Computed values

- 1T-HfS₂ (space group P3̄m1), point defect Mo(Hf): the study of a defect in HSE06 (with r2SCAN+rVV10's lattice and size correction) donor level below the CBM (HSE06) 1.57 eV, HSE06 defect acceptor level above the VBM 1.27 eV, HSE06-calculated depth ΔE of the deepest defect level from the closer of E_c and E_v 0.61 eV
- RhAl₃₁Sb₈As₂₄ (space group R3m): r2SCAN+rVV10 computed energy band gap 0.33 eV
- RhSbSe (space group P213): HSE computed smallest valence-to-conduction band separation at the same k-point 1.54 eV, computed energy gap including spin-orbit interaction 1.16 eV
- Rb₃SmP₂S₈ (space group P2₁): the study of doping limits (r2SCAN+rVV10, against HSE06's band edges) n-type Fermi-level limit below E_C 0.73 eV
- hexagonal antiperovskite Ba₃SbN (space group P6₃/mmc): r2SCAN, harmonic r2SCAN wavenumber of the lowest Γ-point optical phonon (negative when imaginary) 30 1/cm, highest Γ-point phonon frequency without LO-TO splitting (r2SCAN) 447 1/cm, minimum r2SCAN phonon frequency at cell-doubling zone-boundary points (negative if imaginary) 6 1/cm, r²SCAN minimum phonon frequency (negative if imaginary, otherwise set to 0) 0 1/cm, maximum phonon energy ħω_max (r²SCAN) 447 1/cm, ⟨ω_ph⟩ (r2SCAN) 122 1/cm
- ScTi16Fe15 (space group Fm-3m), dilute Sc solute: r²SCAN (remark: with the Sc on Ti) impurity solution enthalpy 0.49 eV, enthalpy of solution of the dopant at saturation 0.57 eV, solute misfit volume ΔV 3.8 Å3, binding energy of the impurity-vacancy pair 0.05 eV
- Y₁₂Ni₆Bi (space group Im3̄): r²SCAN volume per atom 24.6 Å3/atom
- BaMo₃O₁₀ (space group P2₁/c): r²SCAN theoretical density 5.00 g/cm3, energy above the convex hull of competing phases 6 meV per atom, crystal binding energy relative to isolated atoms 5.74 eV atom⁻¹
- CsAu2Bi2 (space group C2/m), (103) surface: r2SCAN+rVV10 E_vac − E_F 3.41 eV
- wurtz-kesterite Li₂ZnSnS₄, start: r²SCAN: G₀W₀@r2SCAN minimum direct band gap E_g (G0W0 on r2SCAN) 3.97 eV, offset of the smallest direct gap above the band gap in G0W0 starting from r2SCAN 0.00 eV; vs lab value: band gap 2.87 eV (powder, diffuse reflectance)
- SrSb₂F₁₂ (space group P4̄m2): G₀W₀@r2SCAN computed QP gap at the G0W0 level 10.48 eV
- InAlTe₃ (space group Cc): r2SCAN+rVV10 theoretical density 5.13 g/cm3, energy above the convex hull of competing phases -1 meV per atom, crystal binding energy relative to isolated atoms 3.25 eV atom⁻¹
- Cu₂HgSnTeS₃ (space group Cm): the study of doping limits (r2SCAN, against HSE06's band edges) n-type Fermi-level limit below E_C -0.19 eV, p-type Fermi level limit above E_v 0.03 eV
- Y₁₅WPt₁₆P₁₆ (space group Fmm2), without spin polarization: r²SCAN theoretical density 9.49 g/cm3, crystal binding energy relative to isolated atoms 5.88 eV atom⁻¹, DOS at the Fermi level 0.342 per eV per atom
- YMoF₆ (space group R3̄): harmonic phonons (r2SCAN+U, with PBEsol+U's Born charges) lowest optical phonon frequency at Γ from r2SCAN+U (negative if imaginary) 62 1/cm, highest Γ-point phonon frequency without LO-TO splitting (r2SCAN+U) 617 1/cm, min ω_ph(q) over cell-doubling q (r2SCAN+U, < 0 if imaginary) 47 1/cm, frequency of the most unstable phonon mode from r²SCAN+U (negative, or 0 if all modes are stable) 0 1/cm, phonon ω_max (r2SCAN+U) 617 1/cm, mean phonon wavenumber at the r²SCAN+U level 256 1/cm
- FeSnF₆ (space group P1̄): r2SCAN+U G-modulus 20 GPa, modulus of elasticity 47 GPa
- Ruddlesden-Popper Sr₂MnO₄, temperature: 300: r²SCAN (remark: without scattering by spins) phonon thermal conductivity κ_ph in the direction where it is highest, from the Boltzmann equation with r2SCAN at 300 K 12.04 W/m-K, isotopically pure average lattice thermal conductivity at 300 K (r2SCAN, BTE) 10.68 W/m-K, κ_ph,a (300 K, r2SCAN BTE) 12.04 W/m-K, κ_lat,b (300 K, BTE, r2SCAN) 12.04 W/m-K, lattice contribution to the c-axis thermal conductivity at 300 K from Boltzmann transport theory at the r2SCAN level 7.84 W/m-K
- RuW₇Si₁₆O₄₈ (space group C2): r2SCAN+U (remark: the magnetic order is undecided) largest atomic magnetic moment 0.95 μ_B, μ_0M_s 0.16 T, E(lowest non-FM order) − E(FM) -16 meV per magnetic atom
- HfTi (space group Cmcm): r²SCAN heat of formation 0.02 eV atom⁻¹
- magnesite (MgCO₃): HSE magnetic moment per atom 0.00 μ_B/atom
- KFeF₃ (space group Cmmm): r2SCAN+U volume per atom 14.0 Å3/atom; vs lab value: KFeF3 (Pm-3m): volume 13.98 Å³/atom (diffraction)
- CoIr₂ (space group Immm), dilute solid solution of bismuth: r²SCAN enthalpy of solution of Bi 2.15 eV, enthalpy of dissolution per Bi atom at saturation 2.24 eV, volume change per Bi solute atom 9.5 Å3
- ordered Mg₀.₂₅Zn₀.₇₅Te (space group Pmn2₁): r²SCAN electronic part of the relative permittivity at the r²SCAN level 6.87
- CaCoOTe (space group P6₃mc): r2SCAN+rVV10 theoretical density 4.97 g/cm3, energy above the convex hull of competing phases 157 meV per atom, crystal binding energy relative to isolated atoms 4.70 eV atom⁻¹
- double perovskite Cs2NaScCl6 (space group Fm-3m): r2SCAN+rVV10 incompressibility 26 GPa
- α-SrCN₂: HSE computed smallest valence-to-conduction band separation at the same k-point 5.56 eV
- CdInAsS (space group R3m): HSE computed smallest valence-to-conduction band separation at the same k-point 0.91 eV
- Cs₃CdTe₃ (space group P1̄): HSE computed energy band gap 1.89 eV
- LaNi₂SbAs (space group P4/nmm): r²SCAN computed energy band gap 0.00 eV
- Nd3HoO6 (space group R-3): r²SCAN self-trapped hole (STH) level above E_v 1.17 eV, STH binding energy 0.47 eV
- 3R-NbS₂, (011̄8) face: r2SCAN+rVV10 surface energy σ 0.67 J/m^2
- Bi₄Ge₃O₁₂ (space group I4̄3d), (110) face: r²SCAN surface energy σ 0.77 J/m^2